Computed values

Calculations on Ba2BrSb (R-3m, rhombohedral) with HSE06 yield a theoretical minimum direct energy gap of 1.57 eV and a theoretical band gap with SOC of 1.28 eV.

With PBE, we obtain for simple hexagonal phosphorus an E_form of 0.44 eV atom⁻¹. In experiments on P (red), the formation enthalpy is -18.4 kJ/mol (298 K, relative to white P).

Calculations on S2TeTm2 (Immm, orthorhombic) with PBEsol yield a V/N of 27.8 A^3/atom.

Calculations on KMg2Au3 (P6/mmm) with r2SCAN yield a theoretical E_g of 0.00 eV.

With r2SCAN, we obtain for Al4Th3 (Immm, orthorhombic) a max. atomic moment of 0.18 μ_B, a J_s of 0.07 T and an absolute spin polarisation at the Fermi level of 9 %.

With HSE06, we obtain for BaBeO6Si2 (P21, monoclinic) a theoretical minimum direct energy gap of 7.22 eV.

With r2SCAN, we obtain for In4Hf3O12 (P-1) an E_form of -2.72 eV atom⁻¹.

Calculations on ordered Sr0.5Ca0.5Ni4Sn2 (I422, tetragonal) with r2SCAN yield a ρ of 7.66 g/cm^3, a decomposition energy (negative if stable) of 10 meV/atom, a cohesive energy per atom of 4.17 eV atom⁻¹ and a total density of states (TDOS) at E_F of 0.63 per eV per atom.

Calculations on rhombohedral LaOF (R-3m) with r²SCAN+rVV10 yield an E_form of -4.20 eV atom⁻¹. In the lab, it shows a formation enthalpy of -1211 kJ/mol (powder, 298 K, oxide melt drop solution calorimetry).

Calculations on Cs2MgPb4 (Cmc21) with PBE yield a V/N of 49.0 A^3/atom.

Calculations on CsTaO3 (C2/m) with r2SCAN yield a V/N of 17.8 A^3/atom.

Calculations on Ta2ReB2 (P4/mbm) with PBE yield a ρ of 15.70 g/cm^3, a decomposition energy (negative if stable) of -40 meV/atom, a cohesive energy per atom of 8.02 eV atom⁻¹ and a total density of states (TDOS) at E_F of 0.33 per eV per atom.